First-principles data

Within DFT (PBEsol), the (010) face of AgTlTe (space group Pnma, no. 62) (4.9 Å film) is found to have a conduction band minimum below the vacuum level of 3.2 eV. A neutral Sb-on-Ga antisite defect (site 2 of 2) in Al2InGa3Sb6 (space group Cm, no. 8) (36-atom cell, from the pure elements) was studied in PBEsol+D3 (remark: doubtful: it includes the strain energy of another functional's geometry), where its formation enthalpy equals 1.6 eV. ScGaO3 (space group R32, no. 155) was studied in DFT-LDA (remark: doubtful), where its orientationally averaged effective hole mass (harmonic average) equals 1.374 m_e. A nanosheet of In2Ga2SSe3 (space group Cm, no. 8) (2 layers) was studied in r2SCAN meta-GGA (remark: doubtful), where its conduction band minimum below the vacuum level equals 4.6 eV. Within PBE+D3(BJ), a nanosheet of BiSbTe3 (space group Cm, no. 8) (2 layers) is found to have a calculated direct band gap of 0.315 eV. A nanosheet of InGaS2 (space group R3m, no. 160) (4 layers) was studied in PBE+D3(BJ) (remark: doubtful), where its orientationally averaged effective hole mass (harmonic average) equals 3.539 m_e. A neutral Cd vacancy (site 1 of 2) in CdZn2S3 (space group P3m1, no. 156) (36-atom cell) was studied in DFT (PBE), where its average outward breathing displacement of the defect's nearest neighbours equals -0.184 angstrom and its maximum change in position of a host atom equals 0.235 angstrom. The (110) face of SnSi2 (space group I4/mmm, no. 139) (9.4 Å film) was studied in SCAN (remark: doubtful: the k-mesh, or the interpolation on it, may be too coarse), where its electronic density of states near the Fermi level (within about 0.2 eV) equals 0.422 states/eV per atom. When AgInS2 (I-42d) is measured, the band gap is 1.9 eV (chalcopyrite, direct, at unspecified low temperature, electroreflectance). tetragonal silver indium sulfide was studied in r2SCAN meta-GGA, where its calculated direct band gap equals 0.711 eV. Within r2SCAN meta-GGA, a neutral Cl vacancy in hexagonal lanthanum chloride (24-atom cell) is found to have a total spin magnetic moment of the cell of 1 μB and a highest spin magnetic moment among all atomic sites of 0.132 μB. The (110) surface of chalcopyrite CuGaSe2 (space group I-42d) (7.9 Å film) was studied in PET-OMAD-S+D3(BJ) (machine-learned potential), where its γ_surf equals 0.7 J/m². Within DFT (PBE), a neutral N vacancy (next to 3 Si) in Ge3Si3N8 (space group P31c, no. 159) (28-atom cell) (remark: doubtful) is found to have a total spin magnetic moment of the cell of 1 μB. As measured, Cu2Sb (P4/nmm) has a volume of 16.28 Å³/atom (diffraction). Within DFT (PBE), cuprostibite (dicopper antimonide) is found to have a volume per atom of 17 Å^3/atom. Experimentally, undoped ZnS (4H, P63mc) has a band gap of 3.85 eV. A neutral S vacancy (site 2 of 2) in 4H-zinc sulfide (32-atom cell) was studied in HSE06@PBE, where its calculated largest gap near E_F equals 2.364 eV and its calculated HOMO-LUMO gap equals 2.364 eV. A Cl-on-Se substitution in Pb4SeS3 (space group Pm-3m, no. 221) (1 in 4) was studied in DFT (PBEsol), where its unit-cell edge length a equals 5.958 angstrom, its mean dopant-site bond length (CN = 6) equals 3.034 angstrom and its relative change in volume per atom equals 0.057 %. SnSiO4 (space group P-421m, no. 113) was studied in DFT (PBE), where its volume per atom equals 10 Å^3/atom. Within DFT (PBEsol), ZrTiSi2 (space group P21/m, no. 11) is found to have an electronic density of states near the Fermi level (within about 0.2 eV) of 0.308 states/eV per atom. Within LAK, the (11-20) face of In2GaAl2P5 (space group R3m, no. 160) (4.0 Å film) is found to have an IP of 6.1 eV. SnGe (space group F-43m) was studied in DFT (PBEsol), where its volume per atom equals 29 Å^3/atom. Within DFT (PBE), As substituting for N (site 1 of 6) in InGa5N6 (space group P3m1) (1 in 18) is found to have a substitution energy of 2.1 eV. Within DFT (PBEsol), vacancy-ordered double perovskite cesium hexabromostannate (space group Fm-3m, no. 225) is found to have a volume per atom of 35 Å^3/atom. Within DFT-LDA, the (11-20) face of FeNi (space group R-3m, no. 166) (5.0 Å film) is found to have a work function Φ of 4.2 eV. Within DFT (PBE), the (11-20) face of KYS2 (space group R-3m, no. 166) (6.1 Å film) is found to have an IP of 4.3 eV. YInH6O6 (space group P-6, no. 174) was studied in DFT (PBE) (remark: doubtful), where its orientationally averaged effective hole mass (harmonic average) equals 1.138 m_e.